BiO$_3$Ru (R3c) by WC -> electronic DOS in a window of about ±0.2 eV centered on the Fermi energy 0.602 states/eV per atom
AlBNAs (R3m) by DFT-LDA -> electronic DOS in a window of about ±0.2 eV centered on the Fermi energy 0.145 states/eV per atom
NbScSe$_4$ (P$\bar{6}$m2) by DFT-LDA -> electronic DOS in a window of about ±0.2 eV centered on the Fermi energy 1.059 states/eV per atom
NiInSn (F-43m) by r2SCAN meta-GGA -> electronic DOS in a window of about ±0.2 eV centered on the Fermi energy 0.343 states/eV per atom, mean Fermi velocity ⟨v$_F$⟩ 10.01 10⁵ m/s
Nb2SeTe3 (P3m1) by DFT-LDA -> electronic DOS in a window of about ±0.2 eV centered on the Fermi energy 1.039 states/eV per atom
A15 V3Si (Pm-3n) by WC -> electronic DOS in a window of about ±0.2 eV centered on the Fermi energy 1.545 states/eV per atom
Cr6Cu2CN (Fm-3m) by DFT-LDA -> electronic DOS in a window of about ±0.2 eV centered on the Fermi energy 1.355 states/eV per atom
chromium niobate (I$\bar{4}$m2), +3% biaxial strain in the (001) plane, other dimensions held by DFT-LDA -> electronic DOS in a window of about ±0.2 eV centered on the Fermi energy 0.090 states/eV per atom, spin polarization near E$_F$ 69.41 %, largest atomic spin magnetic moment 2.757 Bohr magnetons
C$_4$Mo$_3$Ti (C2/m), +1% biaxial strain in the (001) plane by WC -> electronic DOS in a window of about ±0.2 eV centered on the Fermi energy 0.435 states/eV per atom
BiO$_6$RuSc$_2$ (R3) by DFT (PBEsol) -> electronic DOS in a window of about ±0.2 eV centered on the Fermi energy 0.482 states/eV per atom, spin polarization near E$_F$ -97.40 %, largest atomic spin magnetic moment 0.808 Bohr magnetons
samarium monosulphide (Fm$\bar{3}$m), -1% uniaxial strain along [110] by WC -> electronic DOS in a window of about ±0.2 eV centered on the Fermi energy 3.874 states/eV per atom, mean Fermi velocity ⟨v$_F$⟩ 0.542 10⁵ m/s, spin polarization near E$_F$ 95.54 %, largest atomic spin magnetic moment 5.626 Bohr magnetons
B1 zirconium mononitride by DFT (PBEsol) -> electronic DOS in a window of about ±0.2 eV centered on the Fermi energy 0.325 states/eV per atom, mean Fermi velocity ⟨v$_F$⟩ 10.39 10⁵ m/s, modulus of rigidity (Hill average) 162.6 GPa, Young's modulus E in the Hill approximation 406.3 GPa, elastic stiffness coefficient c$_{11}$ 590.1 GPa, elastic stiffness coefficient c$_{12}$ 110.2 GPa; vs experiment: shear modulus 153 GPa (rock salt, average shear modulus), Young's modulus 510 GPa (fcc), C11 471 GPa (295 K, neutron scattering), C12 88 GPa (rock salt)
Bi$_2$CaPb (P4/mmm), +1% uniaxial strain along [100] by TPSS -> electronic DOS in a window of about ±0.2 eV centered on the Fermi energy 0.580 states/eV per atom, mean Fermi velocity ⟨v$_F$⟩ 6.907 10⁵ m/s, elastic strain energy 0.088 meV/atom, uniaxial stress (tension positive) 0.175 GPa
Mg3Pd3As4 (P-43m), +0.8% uniaxial strain along [111] by DFT (PBE) -> electronic DOS in a window of about ±0.2 eV centered on the Fermi energy 0.535 states/eV per atom
Mo$_2$NbTa (P2/m), +1.2% uniaxial strain along [100] by DFT (PBEsol) -> electronic DOS in a window of about ±0.2 eV centered on the Fermi energy 0.644 states/eV per atom, mean Fermi velocity ⟨v$_F$⟩ 6.216 10⁵ m/s, elastic strain energy 0.838 meV/atom, uniaxial stress (tension positive) 1.622 GPa
GePdY (F$\bar{4}$3m) by DFT (PBEsol) -> electronic DOS in a window of about ±0.2 eV centered on the Fermi energy 1.137 states/eV per atom, mean Fermi velocity ⟨v$_F$⟩ 2.589 10⁵ m/s
CSi3 (P-3m1) by DFT (PBEsol) -> electronic DOS in a window of about ±0.2 eV centered on the Fermi energy 0.211 states/eV per atom
MoN$_2$Ru (R$\bar{3}$m), at 4 GPa by r2SCAN meta-GGA -> electronic DOS in a window of about ±0.2 eV centered on the Fermi energy 0.712 states/eV per atom, mean Fermi velocity ⟨v$_F$⟩ 4.494 10⁵ m/s
AlAs$_3$La$_2$ (P$\bar{6}$m2), at 1 GPa by r2SCAN meta-GGA -> electronic DOS in a window of about ±0.2 eV centered on the Fermi energy 0.381 states/eV per atom
GeNbSiTi (Pmmm) by r2SCAN meta-GGA -> electronic DOS in a window of about ±0.2 eV centered on the Fermi energy 0.547 states/eV per atom, mean Fermi velocity ⟨v$_F$⟩ 4.987 10⁵ m/s
Ni6Si2Ge (P-6) by DFT (PBE) -> electronic DOS in a window of about ±0.2 eV centered on the Fermi energy 0.339 states/eV per atom
CoMoNiSi$_6$ (I4mm), -1.5% biaxial strain in the (001) plane by DFT-LDA -> electronic DOS in a window of about ±0.2 eV centered on the Fermi energy 0.328 states/eV per atom
AsSb$_3$ (Cm) by r2SCAN meta-GGA (remark: doubtful) -> electronic DOS in a window of about ±0.2 eV centered on the Fermi energy 0.052 states/eV per atom
MoP$_4$Ta$_2$V (Pm), +1% uniaxial strain along [010] by DFT (PBE) -> electronic DOS in a window of about ±0.2 eV centered on the Fermi energy 0.397 states/eV per atom, elastic strain energy 0.893 meV/atom, uniaxial stress (tension positive) 1.882 GPa